Computed values

We ran DFT-PBE on GaIn4Sb3As2 (Imm2) and found that its atomic volume is 32.6 A^3/atom. We ran rVV10 on SnCdO2 (P4mm) and found that its atomic volume is 18.2 A^3/atom. We ran Stillinger-Weber (force field) on CdHgS2 (P-4m2) (-0.75% biaxial strain in the (001) plane) and found that its atomic volume is 24.8 A^3/atom. We ran DFT-PBE on Ga3Pt5 (Cmmm) (at 15 GPa) and found that its atomic volume is 14.3 A^3/atom. Experiment gives Ga3Pt5 (Cmmm) at ambient pressure a volume of 14.74 Å³/atom (diffraction). We ran MACE-MPA-0 (machine-learned potential) on NiPtGeSi (Pm) and found that its atomic volume is 14.5 A^3/atom. We ran DFT-PBE on NiW2P3 (C2/m) and found that its atomic volume is 14.2 A^3/atom. We ran rev-vdW-DF2 on orthorhombic SiSe2 (Ibam) (+0.75% biaxial strain in the (001) plane) and found that its atomic volume is 28.0 A^3/atom. Experimentally, unstrained SiSe2 (Ibam) has a volume of 28.25 Å³/atom (diffraction). We ran PET-MAD-S 1.6 (machine-learned potential) on PbSrCl4 (R-3m) (uniaxial strain ε = +3% along [11-20]) and found that its atomic volume is 28.8 A^3/atom. When Ir2EuP2 (P3_221) is calculated with PBE+U, the atomic volume is 18.7 A^3/atom. We ran DFT-PBEsol on SiC3 (P-4m2) (+3% (001) biaxial strain) and found that its atomic volume is 8.3 A^3/atom. We ran Stillinger-Weber (force field) on Cd3Hg2S4Se (R3m) and found that its atomic volume is 25.5 A^3/atom. We ran PBE+D3(BJ) on Ga4Se3S (P-6m2) and found that its atomic volume is 23.6 A^3/atom. We ran DFT-PBE on PtPd (P-3m1) and found that its atomic volume is 15.5 A^3/atom. When Zr3N2 (R-3c) (-0.5% (10-10) biaxial strain) is calculated with DFT-r2SCAN, the atomic volume is 14.4 A^3/atom. We ran DFT-PBEsol on InAl3O6 (R3) (-0.75% biaxial strain in the (10-10) plane) and found that its atomic volume is 9.4 A^3/atom. When CdMgSe2 (R3m) is calculated with DFT-PBE, the atomic volume is 28.3 A^3/atom. We ran DFT-PBEsol on CrRb2F6 (Fm-3m) (+1% (001) biaxial strain) and found that its atomic volume is 17.0 A^3/atom. Experimentally, unstrained CrRb2F6 (Fm-3m) has a volume of 17.20 Å³/atom (diffraction). We ran PET-OMAD-S (machine-learned potential) on Ge2Si3C5 (R3m) and found that its atomic volume is 11.0 A^3/atom. We ran DFT-PBE on beta-silicon nitride (P6_3/m) (relaxed from P63) and found that its atomic volume is 10.7 A^3/atom. In experiments on Si3N4 (P63/m), the volume is 10.39 Å³/atom (200 K, diffraction). When TaNbO5 (Pmc21) is calculated with PW91, the atomic volume is 17.4 A^3/atom. We ran vdW-DF on B2Te3 (R-3c) and found that its atomic volume is 31.3 A^3/atom. When trigonal Se (P3221) (at 6 GPa) is calculated with PET-MAD-S 1.6+D3(BJ) (machine-learned potential), the atomic volume is 22.1 A^3/atom. Experiment gives Se (P3121) at ambient pressure a volume of 26.10 Å³/atom (diffraction). We ran vdW-DF2 on MgTe3 (P-42_1m) and found that its atomic volume is 39.7 A^3/atom. We ran MACE-MPA-0 (machine-learned potential) on CoMnP (Pnma) (-0.75% (001) biaxial strain) and found that its atomic volume is 11.1 A^3/atom. When unstrained CoMnP (Pnma) is measured, the volume is 11.64 Å³/atom (diffraction).